Computed values

[r2SCAN meta-GGA] SrB2C2 (I4/mcm): energy of formation = -0.4 eV/atom
[SevenNet-l3i5 (machine-learned potential)] Ag2AuVSe4 (P-42m): energy of formation = -0.3 eV/atom
[DFT (PBEsol)] AuCu6In2 (C2/m): energy of formation = 0.0 eV/atom
[DFT-LDA] SrCaPtLi (Cm) (remark: doubtful: it includes the strain energy of another functional's geometry): energy of formation = -0.4 eV/atom
[rev-vdW-DF2] TiPtSeSTe2 (P1) (remark: doubtful: it relaxed to a cell whose proportions differ from the given one's by over 8%): energy of formation = -0.7 eV/atom
[DFT (PBEsol)] Pb5Sn3S8 (Pmm2): energy of formation = -0.5 eV/atom
[HSE06 hybrid DFT] Ba4Ta2O9 (P63/m) (remark: doubtful: it includes the strain energy of another functional's geometry): energy of formation = -3.1 eV/atom
[DFT (PBEsol)] RhCo5Ni (R3m): energy of formation = 0.1 eV/atom
[DFT (PBEsol)] Mg4Rh5Ge (P4/mmm): energy of formation = -0.5 eV/atom
[PET-MAD-S 1.6 (machine-learned potential)] Ti4Pt2SiGe3 (Amm2): energy of formation = -0.8 eV/atom
[r2SCAN meta-GGA] Mn2Fe4Ga2C (P4/mmm): energy of formation = -0.1 eV/atom
[DFT (PBEsol)] ScFe2CP (Cmcm): energy of formation = -0.8 eV/atom
[DFT-LDA] LaCoBN (P4/nmm) (remark: doubtful: it includes the strain energy of another functional's geometry): energy of formation = -1.1 eV/atom
[HSE06+D3(BJ)] vanadium(III) chloride (VCl3) (C2/m) (remark: doubtful: it includes the strain energy of another functional's geometry): energy of formation = -1.7 eV/atom; vs experiment: VCl3 (R-3): formation enthalpy = -580.8 kJ/mol, or -1.505 eV/atom (298 K, standard value quoted from the CRC Handbook)
[optPBE-vdW] Sc3Rh (Pnma) (remark: doubtful: it includes the strain energy of another functional's geometry): energy of formation = -0.6 eV/atom
[rev-vdW-DF2] W2Ru4IrPt (Amm2): energy of formation = -0.2 eV/atom
[DFT (PBEsol)] LiNbOsSn (F-43m): energy of formation = -0.3 eV/atom
[HSE06 hybrid DFT] MgScPtAu (F-43m) (remark: doubtful: it includes the strain energy of another functional's geometry): energy of formation = -1.0 eV/atom
[r2SCAN+rVV10] VCr2Mn (F-43m) (remark: doubtful): energy of formation = -0.1 eV/atom
[DFT (PBEsol)] Nb2W2Mo3 (C2/m): energy of formation = -0.1 eV/atom
[HSE06 hybrid DFT] Ti2CoNiGe2 (Pmc21): energy of formation = -0.6 eV/atom
[vdW-DF2] BePbSb2 (I-42d): energy of formation = 0.1 eV/atom
[HSE06 hybrid DFT] ordered Sn0.6Si0.3Ge0.1 (Imm2): energy of formation = 0.1 eV/atom
[r2SCAN meta-GGA] Zn3Hg4STe6 (Cm): energy of formation = -0.3 eV/atom
[DFT (PBEsol)] HfNbWC3 (P3m1): energy of formation = -0.5 eV/atom
[PET-OMat-S (machine-learned potential)] NbV5 (P-3m1): energy of formation = 0.0 eV/atom
[DFT-LDA] BiGaTeO6 (P312) (remark: doubtful: it includes the strain energy of another functional's geometry): energy of formation = -1.7 eV/atom
[SG4] Sc3RuGa2AlZn2 (Amm2): energy of formation = -0.5 eV/atom
[HSE06 hybrid DFT] HfTiIrAl8 (I4/mmm): energy of formation = -0.6 eV/atom
[TM] MnFe6Co7 (P2/m) (remark: doubtful: it includes the strain energy of another functional's geometry): energy of formation = 0.0 eV/atom
[DFT (PBEsol)] La2RhPtP2 (P-6m2): energy of formation = -1.4 eV/atom
[r2SCAN meta-GGA] ScV2Ga4 (I4/mmm): energy of formation = -0.5 eV/atom